Computed values

Crystal & Symmetry & System & Functional & Remark & Result & observed \\
\hline
half-Heusler MgNiBi & F-43m & P = 3 GPa & PBE & - & lowest q = 0 optical phonon frequency ν_opt (minus sign if imaginary) 159.9 cm^-1 & - \\
wurtzite GaP & P63mc & - & HSE03 & - & theoretical E_gap 1.91 eV & GaP (wurtzite, P63mc): band gap 2.13 eV (nanostructure, 4 K) \\
PbCdSeTe & Amm2 & - & PBE+D3(BJ) & - & enthalpy of formation -0.35 eV atom⁻¹ & - \\
GaAlN2 & P3m1 & -2% biaxial strain in the (0001) plane & SevenNet-0 (machine-learned potential) & - & atomic volume 10.9 Å3/atom & - \\
Hg2CrO4 & - & sheet, on the lattice of Hg2MoO4 & PBE & doubtful & electron affinity 5.52 eV & - \\
ZnSnCl6 & - & 2D form, cell parameters taken from ZnGeCl6 & PBEsol & - & electron affinity 4.64 eV & - \\
HgZn2O3 & R3 & - & vdW-DF-C09 & - & enthalpy of formation -1.18 eV atom⁻¹ & - \\
Cu2ZnO4 & I41/a & +1% equibiaxial strain in (110), other strain components zero & PBEsol & - & theoretical E_gap 0.00 eV & - \\
InGa2As3 & Imm2 & at 0.5 GPa & HSE06 & - & theoretical E_gap 1.00 eV & - \\
FeRu & P4/mmm & -0.5% uniaxial strain along [100] & r2SCAN+rVV10 & doubtful & atomic volume 11.7 Å3/atom & - \\
cubic Laves phase ZrMo2 & - & under uniaxial strain of +0.8% in the [110] direction & LDA & - & N(E) within ~0.2 eV of E_F 0.563 states/eV per atom & - \\
TiSi2C2Sn & P3m1 & - & TPSS & doubtful & spin polarization near E_F 46.65 % & - \\
Ga3PAs2 & Imm2 & on the lattice of Ga3PSb2 & SevenNet-l3i5 (machine-learned potential) & - & lowest q = 0 optical phonon frequency ν_opt (minus sign if imaginary) 90.72 cm^-1 & - \\
BaAlSiH & P3m1 & - & PBE & - & lowest q = 0 optical phonon frequency ν_opt (minus sign if imaginary) 137.9 cm^-1 & - \\
IrCo3GeSi3 & R3 & at 6 GPa & PBEsol & - & atomic volume 11.3 Å3/atom & - \\
BiSbSeTe2 & P21/m & +2.4% biaxial strain in the (010) plane, other dimensions held & SevenNet-0+D3(BJ) (machine-learned potential) & - & strain energy 8.180 meV atom⁻¹; mean in-plane stress (negative in compression) 1.494 GPa & - \\